DFT results

Al₄Cu₂Fe(101) slab [I4/mmm], t_film = 11.5 Å
functional: hybrid DFT (HSE06)
remark: doubtful: it includes the strain energy of another functional's geometry
γ_surf: 1.65 J m-2

Al3Ga3NP3As2 [Pm]
functional: DFT (r2SCAN)
calculated bandgap: 0.38 eV

SrCuInSe3 [P21/m], (010) surface, 10.1 Å film
functional: hybrid DFT (HSE06)
conduction band minimum below the vacuum level: 3.72 eV

PdBi₂(110) slab [Fm3̄m], t_film = 14.3 Å
functional: DFT (LDA)
work function: 4.51 eV

VSe₂ [R3m], freestanding sheet, N = 2 layers
functional: r2SCAN+D3(BJ)
remark: doubtful
conduction band minimum below the vacuum level: 5.25 eV

HfSn₂F₈, freestanding sheet
functional: BLYP
ionisation energy: 6.27 eV

HfSc₂B₆(101̄0) slab [P6/mmm], t_film = 14.1 Å
functional: DFT (r2SCAN)
DOS within ~0.2 eV of EF: 0.272 states/eV per atom

Zr₄Mg₅(100) slab [I4/mmm], t_film = 9.8 Å
functional: WC
remark: doubtful
DOS within ~0.2 eV of EF: 0.728 states/eV per atom

Ga₂In₂S₃Se [R3m], neutral missing In atom (site 2 of 2), periodic cell with 32 atoms
functional: r2SCAN+D4
remark: doubtful: the moment doesn't fit the electron count, so bands are partly filled on this k-mesh
calculated largest gap near EF: 1.255 eV
calculated energy of the lowest unoccupied state relative to the highest occupied state: 0.000 eV

ZnNdAsO(101) slab [P4/nmm], t_film = 3.6 Å
functional: HISS
calculated bandgap: 2.40 eV
lab value: bulk ZnNdAsO (P4/nmm): band gap = 1.9 eV (optical)

AuCo₂V₂(100) slab [P4/mbm], t_film = 13.6 Å
functional: rev-vdW-DF2
work function: 4.46 eV

Ga2BP3 [P3m1], neutral P vacancy (next to 3 B and 1 Ga), 24-atom cell, from the pure elements
functional: DFT-PBEsol
formation energy E_f: 2.48 eV